Calculations on the cesium tin iodide Cs<sub>4</sub>Sn<sub>3</sub>I<sub>12</sub> (Im-3m, no. 229) with r2SCAN+rVV10 yield a cell volume per atom of 45.0 Å3/atom.
With GGA-PBE, we obtain for NiWTe (P21/m) a cell volume per atom of 20.1 Å3/atom.
Calculations on the calcium lanthanum manganese oxide CaLaMn<sub>2</sub>O<sub>6</sub> (P2<sub>1</sub>/m, no. 11) with r²SCAN yield a cell volume per atom of 11.2 Å3/atom.
With r²SCAN, we obtain for AuBP<sub>2</sub> (P4<sub>2</sub>/ncm, no. 138) a cell volume per atom of 16.8 Å3/atom.
Experiment gives MoCo3 (P63/mmc) a volume of 11.69 Å³/atom (diffraction). Calculations on D019 MoCo3 (P63/mmc) with GGA-PBE yield a cell volume per atom of 11.5 Å3/atom.
As measured, TlF (Pma2) has a volume of 21.63 Å³/atom (diffraction). Calculations on thallium fluoride (R-3c, no. 167) with optB86b-vdW yield a cell volume per atom of 23.9 Å3/atom.
With GGA-PBE, we obtain for the rubidium sodium oxide RbNa<sub>5</sub>O<sub>3</sub> (P3m1, no. 156) a cell volume per atom of 17.6 Å3/atom.
With r²SCAN, we obtain for the silver magnesium iron sulfide Ag<sub>2</sub>MgFe<sub>2</sub>S<sub>5</sub> (Cm, no. 8) a cell volume per atom of 21.3 Å3/atom.